Simulation summary

Cu2SnSeS2 [Cmc2_1] was studied in r2SCAN+rVV10, where its volume equals 20.7 Å³ per atom.

Within r2SCAN, Dy2TlN [P6_3/mmc] is found to have a volume of 21.1 Å³ per atom.

Zr3V3C [Fd-3m] was studied in r2SCAN, where its volume equals 16.6 Å³ per atom.

Within r2SCAN+rVV10, NaRhTe2 [P-3m1] is found to have a volume of 24.7 Å³ per atom.

Within r2SCAN, NiIr3 [I4/mmm] (spin-restricted) is found to have a volume of 13.4 Å³ per atom.

Within HSE06, ScAlCO [R-3m] is found to have a volume of 11.6 Å³ per atom. As measured, it has a volume of 11.55 Å³/atom (293 K, diffraction).

YVO3 [Pnma] was studied in r2SCANh, where its volume equals 11.2 Å³ per atom. When it is measured, the volume is 11.14 Å³/atom (diffraction).

Within r2SCAN, Rh4C [R-3m] (no spin) is found to have a volume of 12.5 Å³ per atom.

Hg3Te2S [Cc] was studied in r2SCAN+rVV10, where its volume equals 31.4 Å³ per atom.

TlPSe2S [Immm] was studied in HSE06, where its volume equals 29.4 Å³ per atom.

Within r2SCAN+U, Zn2Fe7O12 [I4_1/amd] is found to have a volume of 10.8 Å³ per atom.

SnSe15O32 [Cm] was studied in HSE06+D3, where its volume equals 14.2 Å³ per atom.